Simulation summary

With r2SCAN meta-GGA, we obtain for Al$_4$CoCu$_3$ (P4/mmm, tetragonal) an rms electron velocity at the Fermi level of 8.50 10⁵ m/s, an ω$_p$,a of 5.90 eV, an intraband plasma frequency for b-axis polarisation of 5.90 eV and a c-axis plasma energy ħω_p of 3.06 eV.

Calculations on CCaO$_3$ (P-1, triclinic) with a hybrid's calculation of manganese's light (HSE06 ΔSCF on r2SCAN+U's structure, scaled to measurement) yield a photon energy of Mn(II) emission of 2.061 eV.

With r2SCAN meta-GGA, we obtain for HfTa2 (I4/mmm) a density of 15.37 g cm⁻³, an E$_{hull}$ (compound itself excluded from the hull) of 103 meV/atom, an energy of cohesion of 7.33 eV atom⁻¹ and a N(E$_F$) of 1.22 per eV per atom.

Calculations on AlTeTm$_2$ (Cmcm, orthorhombic) with HSE06 hybrid DFT (remark: 4f levels left out) yield a calculated E$_{gap}$ of 0.00 eV.

With the study of doping limits (r2SCAN, against HSE06's band edges), we obtain for AgMgGaTe3 (I-42d) an E$_F$ − E$_V$ at the p-type doping limit of 0.35 eV, an n-type doping limit below the conduction band minimum of 0.55 eV and a min(n-type doping limit below CBM, p-type doping limit above VBM) of 0.35 eV.

Calculations on CdS$_3$Zn$_2$ (Cc, monoclinic) with r2SCAN meta-GGA (remark: no self-trapped carrier was found) yield a self-trapped hole (STH) binding energy of 0.00 eV.

With r2SCAN meta-GGA, we obtain for Cd$_{31}$MnO$_{16}$Te$_{16}$ (C2, monoclinic) a ΔE$_f$ of -0.80 eV atom⁻¹.

With r2SCAN meta-GGA, we obtain for Br$_4$Cs$_2$Mg (I4/mmm, tetragonal) a bulk modulus K of 17 GPa.

Calculations on N$_4$TaTi$_4$ (I4/m, tetragonal) with r2SCAN+rVV10 yield a magnetic moment of 0.00 μB per atom.

With r2SCAN+rVV10, we obtain for a (103)-oriented surface of GaInMgTe$_4$ (I-4, tetragonal) a surface formation energy of 0.53 J/m².

Calculations on Ti7NbS24 (Cm) with r2SCAN+rVV10 (remark: the magnetic order is undecided) yield a max. atomic moment of 0.26 μ_B, a volume magnetization μ$_{0M}$ of 0.01 T and an energy gain of the FM state over the most stable alternative spin configuration of -5 meV per magnetic atom.

With HSE06 hybrid DFT, we obtain for ordered PbTe$_{0.5}$Se$_{0.5}$ (R-3m, rhombohedral) a calculated E$_{gap}$ of 0.95 eV. As measured, PbTe0.5Se0.5 (alloy, Fm-3m) has a band gap of 0.3 eV (300 K, optical gap).

Calculations on Ca$_3$MgO$_8$Sn$_2$ (C2/c, monoclinic) with r2SCAN meta-GGA yield a V/N of 13.2 A^3/atom.

With band alignment (HSE06, as a correction to r2SCAN+rVV10), we obtain for a (10-10)-oriented surface of CaP (P-62m, hexagonal) (against: water) a CBM energy above the H⁺/H₂ level at pH 7 (HSE06) of 1.73 eV, a HSE06 driving force for water oxidation at pH 7 of -1.94 eV and a HSE06 minimum band-edge margin for overall water splitting at neutral pH of -1.94 eV.

Calculations on Dy3GaO6 (Cmc21) with r2SCAN meta-GGA yield a hydrogenic donor binding energy of 46.4 meV, a hydrogenic donor radius of 11.5 Å and an effective static dielectric constant seen by a point charge of 13.4.

Calculations on SiTi$_8$ (C2/m, monoclinic) with DFT (PBEsol) yield a magnetic moment of 0.00 μB per atom.